According to r2SCAN+rVV10, Bi2Pb3Se4Te2 in R-3m has a volume of 30.8 Å³ per atom. At the r²SCAN level, Rb2LiGdCl6 in Fm-3m (remark: the magnetic order is undecided) shows a magnetic moment per atom of 0.70 μ_B/atom. At the r2SCAN+rVV10 level, KLi2S4V in I-42m shows a calculated E_g of 1.51 eV. At the r2SCAN+rVV10 level, LiBa2InS4 in I-4 shows a density of 4.16 g/cc, an energy above the lowest-energy combination of other phases of 98 meV per atom and an E_coh of 4.34 eV/atom. According to r2SCAN+rVV10, Br3CrK in P-1 has a volume of 29.0 Å³ per atom. According to HSE, NaCl-type SZn has a magnetic moment per atom of 0.00 μ_B/atom. According to r2SCAN+rVV10, As4Ba2Mn2Sn in P-4m2 has a magnetic moment per atom of 0.00 μ_B/atom. At the GGA-PBE level, AsNiSe in P2_13 shows a shear modulus G of 54 GPa and a Young's modulus of 138 GPa. According to GGA-PBEsol, KSiBO4 in P31c has a volume of 11.7 Å³ per atom. According to r2SCAN+U, CeO6U2 in P-1 has a density of 9.57 g/cc and an energy above the lowest-energy combination of other phases of 0 meV per atom. According to GGA-PBE, B2BeFe3V3 in P-62m has a formation enthalpy of -0.46 eV/atom. According to r²SCAN, Gd2AlGe2 in C2/c has a formation enthalpy of -0.79 eV/atom. According to r2SCAN+rVV10, ordered Zr0.5Ti0.5O2 in P2/c has a volume of 10.5 Å³ per atom. At the GGA-PBE level, AsFeNa in P4/nmm shows a volume of 18.3 Å³ per atom. At the r²SCAN level, Na2LiNbO4 in Pc shows a formation enthalpy of -2.46 eV/atom. According to a learned potential, Reuss's bound at 300 K, on a structure that the potential relaxed and DFT didn't, CaCo2O4 in Pmmn has a bulk modulus in the Reuss approximation at 300 K computed with a machine-learned force field of 158 GPa. According to r²SCAN, ScMgAg in P4/nmm (no spin) has a bulk modulus of 61 GPa. According to PBE+U, NiO3Pb in Pnma has a formation enthalpy of -1.15 eV/atom. According to r²SCAN, AuBiNa2 in F-43m has a shear modulus G of 10 GPa and a Young's modulus of 26 GPa. According to HSEsol, CuGaI4 in I-4 has a formation enthalpy of -0.53 eV/atom. At the GGA-PBE level, H6Rb3Y in P2_1/c shows a volume of 22.9 Å³ per atom. According to r²SCAN, spinel MgSc2Se4 in Fd-3m has a density of 4.09 g/cc, an energy above the lowest-energy combination of other phases of -6 meV per atom and an E_coh of 4.67 eV/atom. According to r2SCAN+rVV10, CuF4Pb in C2/c has a volume of 13.9 Å³ per atom. According to r²SCAN, Li3B2O4F in Amm2 has a density of 2.30 g/cc and an E_coh of 5.56 eV/atom. Experiment gives As2Mg3 (phase not stated) a density of 3.148 g/cm³ (298 K). At the r²SCAN level, trigonal As2Mg3 shows a density of 3.51 g/cc and an energy above the lowest-energy combination of other phases of 32 meV per atom. As measured, Al2SiO5 (Pnma) has a band gap of 9.1 eV (single crystal, XPS valence edge plus core-level electron energy loss onset). According to DD-r2SCANH, Al2SiO5 in P21 has a calculated E_g of 10.20 eV. At the r2SCAN+rVV10 level, FeGe2HfRu4 in P4/mmm shows a volume of 14.0 Å³ per atom. At the r2SCAN+rVV10 level, FeS5Th2 in C2/c shows a formation enthalpy of -1.87 eV/atom. At the HSE level, BiBr3Ca3S3 in R-3m shows a calculated min. direct gap of 1.81 eV. According to r²SCAN, MnFeCrS4 in Imma has a magnetic moment per atom of 0.43 μ_B/atom. At the HSE level, CdK4P2 in R-3m shows a calculated E_g of 1.52 eV. At the GGA-PBEsol level, O12Sc2Si3Sr3 in Ia-3d (compare: mixture) shows a PBEsol equilibrium volume of 12.23 Å³ per atom and a formation energy calculated with the PBEsol functional of -3.227 eV/atom.